DFT results

- calcium metaniobate (R3), lattice parameters set to PbNb2O6 values: HSE06@PBE theoretical smallest direct gap 5.038 eV
- tausonite (STO): PET-OMat-S+D3(BJ) (machine-learned potential) lowest optical phonon at the zone centre (negative if imaginary) -79.45 cm⁻¹
- CNVW (R3m), under uniaxial strain of -1% in the [0001] direction: r2SCAN lattice constant a 3.036 Å, lattice constant c 14.67 Å, density 11.10 g/cm³, mean distance to the nearest neighbour 2.066 Å, shortest distance from W to its first shell of neighbours 2.135 Å, longest distance from W to its first shell of neighbours 2.171 Å
- C6Ta4TiW (C2/m), +2.4% isotropic strain within the (100) plane: revTPSS density of states within about 0.4 eV of the Fermi level 0.339 states/eV per atom
- K2CaC2O6 (R-3m), -0.5% biaxial strain in the (0001) plane: PBE volume 14.4 Å³ per atom; vs measured: unstrained K2CaC2O6 (R-3m): volume 13.83 Å³/atom (diffraction)
- ordered Hf0.25Ti0.75Si (Pmmm): PBEsol longest distance from Si to its first shell of neighbours 2.893 Å
- MgAg2Al (Fm-3m): r2SCAN+rVV10 theoretical band gap 0.00 eV
- ordered MnS0.5Se0.5 (C2/m): LDA (remark: doubtful: it includes the strain energy of another functional's geometry) formation energy -0.28 eV per atom
- Hf3TiN4 (I4/mmm), +1.2% biaxial strain in the (001) plane: PET-MAD-S 1.6 (machine-learned potential) energy relative to the unstrained cell 5.672 meV/atom, mean in-plane stress, positive in tension 6.558 GPa
- HfTiGe2 (Pmma): MACE-MPA-0 (machine-learned potential) (remark: doubtful) volume 17.6 Å³ per atom
- TaRuO4 (P21/c), +2.4% uniaxial strain along [001]: PBEsol largest spin moment on one atom 0.401 μB, energy relative to the unstrained cell 4.644 meV/atom, uniaxial stress, positive in tension 6.353 GPa
- Ca2CoInO5 (Cc): r2SCAN largest spin moment on one atom 2.890 μB